Simulation summary

Calculations on 3R graphite (carbon) with GFN1-xTB (tight binding) yield an atomic volume of 8.6 Å3/atom. Experimentally, it has a volume of 8.74 Å³/atom (diffraction).
Calculations on trigonal Al$_{2}$Ga$_{4}$N$_{3}$As$_{3}$ [P3m1] (-1% (0001) biaxial strain) with PET-MAD-S 1.6 (machine-learned potential) yield an atomic volume of 16.1 Å3/atom.